First-principles data

Within r2SCAN+rVV10, BaSrMgCl6 in P-31c is found to have a computed band gap of 5.95 eV.
Within HSE, CsGdBeTe3 in Cmcm is found to have a computed band gap of 1.97 eV.
PaDySe4 in C2/m was studied in HSE (remark: 4f levels left out), where its computed band gap equals 1.88 eV.
α-VO4Te was studied in HSE, where its computed band gap equals 2.61 eV.
babingtonite (Ca2Fe2Si5O15H) was studied in HSE, where its computed band gap equals 1.56 eV.
Within HSE, PdNiO3 in C2/c is found to have a computed band gap of 1.71 eV.
Na10Be4Si4O17 in P-43m was studied in HSE, where its computed band gap equals 5.88 eV.
UMgK2Te4 in P2/m was studied in HSE, where its computed band gap equals 1.63 eV.
Within r2SCAN+rVV10, LaCs3I6 in P42/m is found to have a computed band gap of 3.72 eV.
Within HSE, β-SmB3H12 (remark: 4f levels left out) is found to have a computed band gap of 5.82 eV.
MgCaBaAsP in Cmc21 was studied in GW (G0W0@r2SCAN), where its computed band gap equals 1.71 eV.
AuK2Cl4 in P4/mmm was studied in HSE, where its computed band gap equals 1.74 eV.
Within HSE, GeMoO4 in I41md is found to have a computed band gap of 0.60 eV.
C8H6BrNS in P212121 was studied in HSE, where its computed band gap equals 2.99 eV.
Within r2SCAN+rVV10, Tl2HgIn2Cl6 in P-1 is found to have a computed band gap of 1.93 eV.
RhNiK2F6 in I4/mmm was studied in HSE, where its computed band gap equals 2.88 eV.
CaSnP2O8 in P-3 was studied in HSE, where its computed band gap equals 5.76 eV.
Within HSE, Li5NIBr in Imm2 is found to have a computed band gap of 3.38 eV.
Within HSE, UBe2Ba2O6 in R-3m is found to have a computed band gap of 2.67 eV.
TlCs2SbF6 in R3 was studied in r²SCAN, where its computed band gap equals 4.24 eV.
Within HSE, Na3Ca2PdO6 in C2/m is found to have a computed band gap of 0.47 eV.
C18H13Br2Cl in C2 was studied in HSE, where its computed band gap equals 3.63 eV.
Within r²SCAN, Np3ZnRb2O12 in C2/m is found to have a computed band gap of 0.62 eV.
Within HSE, Na6OBr4 in R-3c is found to have a computed band gap of 3.19 eV.
UScK2Te4 in P2/m was studied in HSE, where its computed band gap equals 1.08 eV.
Within HSE, Ce4CBr4Cl in C2/m is found to have a computed band gap of 0.00 eV.
Within HSE, Pd3CaGe2 in P6/mmm is found to have a computed band gap of 0.00 eV.
Within HSE, ordered Mg0.5Hg0.5Se in Cm is found to have a computed band gap of 1.50 eV.
Within r2SCAN+U, MoLaSr2O6 in P21/c is found to have a computed band gap of 1.21 eV.
In experiments on LuKS2 (R-3m), the optical gap is 4.03 eV (at room temperature, by photoluminescence excitation, on Eu-doped single-crystalline platelets). LuKS2 in P63/mmc was studied in r2SCAN+rVV10, where its computed band gap equals 2.65 eV.
Sn3AgPd4Ca2 in P-4m2 was studied in r²SCAN, where its computed band gap equals 0.00 eV.
V3TiO8 in Cc was studied in HSE, where its computed band gap equals 1.91 eV.